Calculated properties

* In$_{5}$AlAs$_{2}$P$_{4}$ (space group P1), -0.5% (010) biaxial strain: r²SCAN electron effective mass 0.09 mₑ
* γ-MoC, -0.75% (0001) biaxial strain: SCAN cell volume per atom 10 Å^3/atom
* silver oxide (Ag$_{2}$O) (space group R$\bar{3}$m), +1.2% (0001) biaxial strain: r²SCAN cell parameter a 3.184 Å, cell length c 29.55 Å, ρ 8.900 g/cm3, average nearest-neighbor distance 2.310 Å, shortest O nearest-neighbour distance 2.290 Å, distance from oxygen to the furthest atom in its first coordination sphere 2.350 Å; vs measured: unstrained Ag2O (Pn-3m): density 7.14 g/cm³ (298 K)
* IrCuO4 (space group I41md): PBEsol+SOC density of states N(E) averaged over approximately E$_{F}$ ± 0.4 eV 0.598 states/eV per atom
* Pb$_{2}$NiO$_{3}$F (space group P4/nmm): GGA-PBEsol (remark: doubtful: the cells may be in different spin or electronic states, so their differences needn't come from the stated change) density of states N(E) averaged over approximately E$_{F}$ ± 0.4 eV 0.250 states/eV per atom, spin polarization P close to the Fermi level -0.27 %
* C$_{4}$Cl$_{3}$CoO$_{4}$Si (space group R3): vdW-DF-cx calculated energy gap 3.8 eV
* Pd$_{8}$CuNiIn$_{6}$ intermetallic (space group I4/mmm): SOGGA density of states N(E) averaged over approximately E$_{F}$ ± 0.4 eV 0.527 states/eV per atom
* Pb4HgSeTe4 (space group I4mm): TM calculated energy gap 0.0 eV
* massicot (PbO), uniaxial [010] strain of -1%: r2SCAN+rVV10 cell volume per atom 19 Å^3/atom; vs measured: unstrained PbO (Pbcm): volume 19.08 Å³/atom (diffraction)
* WMoRuCo5 (space group C2), -1.6% uniaxial strain along [010]: HSE calculated energy gap 0.0 eV
* nickel sulfide (NiS$_{2}$) (space group P$\bar{3}$m1): vdW-DF-cx formation energy -0.6 eV atom⁻¹; vs measured: NiS2 (Pa-3): formation enthalpy -131.4 kJ/mol (298 K)
* titanium tin platinum sulfide (Ti$_{2}$SnPtS$_{8}$) (space group P3m1), -1.6% (0001) biaxial strain: GFN1-xTB (tight binding) (remark: doubtful: it relaxed to a cell whose proportions differ from the given one's by over 8%) E(ε) − E(0) 3.294 meV per atom, direction-averaged in-plane stress σ$_{ip}$ (positive for tension) -1.986 GPa
* MgYAu$_{2}$ intermetallic (space group P4/mmm): HSE bulk modulus B$_{0}$ 79 GPa
* Mo$_{7}$Co$_{6}$ intermetallic (space group R$\bar{3}$m): r²SCAN cell volume per atom 13 Å^3/atom
* Li$_{3}$AsSSe$_{3}$ (space group Amm2), Cm chemical order, 42% hetero-pairs: mBEEF (remark: doubtful: it includes the strain energy of another functional's geometry) total energy with respect to the Cm configuration with 50% unlike-atom pairs 181.1 meV per atom
* lead zinc telluride (Pb$_{3}$Zn$_{2}$Te$_{5}$) (space group R$\bar{3}$m): r²SCAN cell volume per atom 30 Å^3/atom
* tantalum oxide (TaO$_{2}$) (space group I4$_{1}$/a), applied [110]–[001] shear of +1.5%: HSEsol directionally averaged hole effective mass (harmonic mean) 2.451 mₑ, E(ε) − E(0) 0.858 meV per atom, tangential stress 1.588 GPa
* Ba5Mg (space group C2/m): HSE elastic Debye temperature θ$_{D}$ 118.3 K
* trigonal Ge$_{2}$Bi$_{2}$Te$_{5}$, -0.8% (0001) biaxial strain: r²SCAN calculated direct band gap 0.804 eV
* Ca$_{6}$SnSiO$_{2}$ (space group P4/mmm), -1.2% (110) biaxial strain: SevenNet-l3i5 (machine-learned potential) cell volume per atom 22 Å^3/atom
* SbCl$_{5}$ (space group P6$_{3}$/mmc): vdW-DF-cx calculated energy gap 1.8 eV
* gold silver antimonide (Au$_{2}$AgSb) (space group P4/mmm), in the unit cell of Pd$_{2}$AgSb: MS0 calculated energy gap 0.0 eV
* PbReF6 (space group R-3m): HSE06+BSE binding energy E$_{bind}$ of the lowest momentum-direct exciton 2.760 eV, photon energy of the first optically allowed exciton resonance 3.556 eV
* ScAuHg intermetallic (space group P4/mmm), in the unit cell of ScAuAg: PET-OMAD-S (machine-learned potential) bulk modulus B$_{0}$ 143 GPa